First-principles data

PdMnRb$_{2}$Br$_{6}$ (P4/mbm) / r²SCAN+U+rVV10 / formation energy: -1.31 eV/atom
Be$_{2}$SO$_{4}$F$_{2}$ (I$\bar{4}$2d) / DFT (r2SCAN) / calculated band gap: 7.79 eV
Li2VSiO5 (P4/nmm) / r²SCAN+U (remark: the magnetic order is undecided) / largest atomic moment: 0.71 μB / magnetisation: 0.00 T / lead of parallel spins over the best other order: 0.0 meV per magnetic atom; vs measured: ordered moment 0.55 μB (powder, for V, 1.5 K, polarised neutron diffraction)
ZrCoB4 (Cmmm) / DFT (r2SCAN) / bulk modulus: 249 GPa
LiGeBO$_{4}$ (I$\bar{4}$) / DFT (r2SCAN) / formation energy: -2.23 eV/atom
KMn2H5 (P321) / DFT (r2SCAN) / net magnetic moment: 0.00 μB/atom
WVB$_{3}$ (Cmcm) / DFT (PBE) / density: 9.91 g/cm³ / cohesive energy: 7.09 eV/atom / states at Fermi level: 0.40 per eV per atom
Si$_{3}$O$_{5}$F$_{2}$ (Ama2) / DFT (r2SCAN) / formation energy: -3.09 eV/atom
Lu3ZnN (Pm-3m) / DFT (r2SCAN) / density: 10.24 g/cm³ / cohesive energy: 4.80 eV/atom / states at Fermi level: 0.286 per eV per atom
TaAu$_{2}$I$_{2}$F$_{5}$ (P$\bar{1}$) / r²SCAN+rVV10 / calculated band gap: 0.00 eV
CrMnNaI$_{6}$ (R3) / DFT (r2SCAN) / largest atomic moment: 4.51 μB / magnetisation: 0.30 T / lead of parallel spins over the best other order: 21 meV per magnetic atom
WCoSr$_{2}$O$_{6}$ (P2$_{1}$/c) / a test of r²SCAN+U's magnetic order (no splitting calculated) / mean altermagnetic splitting in HSE06: 0.000 eV